{"formula": "scheelite-type calcium molybdate", "sg": "I4₁/a, no. 88", "observed": "band gap = 4.76 eV (single crystal, optical absorption edge)", "xc": "DFT-r2SCAN", "calculated Eg [eV]": 3.8}
{"formula": "Ge₂SiN₄", "sg": "Pm, no. 6", "case": "sheared by +3.6% between the [001] and [010] axes", "xc": "DFT-PBE", "calculated Eg [eV]": 3.0}
{"formula": "HfZrSnS₆ (hafnium zirconium tin sulfide)", "sg": "P3m1, no. 156", "xc": "HSE06@PBE", "calculated Eg [eV]": 1.7}
{"formula": "hcp Hf", "sg": "P63/mmc", "case": "+2% uniaxial strain along [11-20]", "observed": "unstrained Hf (P63/mmc): band gap = 0 eV (a metal, no gap)", "xc": "DFT-PBEsol", "calculated Eg [eV]": 0.0}
{"formula": "MoSeTe", "sg": "Amm2", "xc": "DFT (LDA)", "calculated Eg [eV]": 0.6}
{"formula": "cubic perovskite lead metastannate", "sg": "Pm3̄m, no. 221", "observed": "PbSnO3 (Fd-3m): band gap = 2.8 eV (powder, UV-vis diffuse reflectance)", "xc": "GW (G0W0@PBE)", "calculated Eg [eV]": 2.3}
{"formula": "GaAlSb₂ (gallium aluminum antimonide)", "sg": "P4̄m2, no. 115", "xc": "DFT-PBEsol", "calculated Eg [eV]": 0.4}
{"formula": "ZrSSe", "sg": "P3̄m1, no. 164", "observed": "band gap = 1.46 eV (single crystal, n-type, approximate)", "xc": "GFN1-xTB (tight binding)", "remark": "doubtful: it relaxed to a cell whose proportions differ from the given one's by over 8%", "calculated Eg [eV]": 0.2}
{"formula": "rock-salt lead telluride", "observed": "band gap = 0.31 eV (cubic, 298 K)", "xc": "DFT-PBE", "calculated Eg [eV]": 0.8}
{"formula": "CdHgZn₂S₄ (cadmium mercury zinc sulfide)", "sg": "P3m1, no. 156", "xc": "GW (G0W0@PBE)", "calculated Eg [eV]": 1.5}
{"formula": "Ba₂TiSnO₆ (barium titanium tin oxide)", "sg": "Pmm2, no. 25", "xc": "GW (G0W0@PBE)", "calculated Eg [eV]": 3.2}
{"formula": "Ga6PAs5", "sg": "Cm", "case": "-2.25% biaxial strain in the (001) plane, other dimensions held", "xc": "HSE06@PBE", "calculated Eg [eV]": 1.4}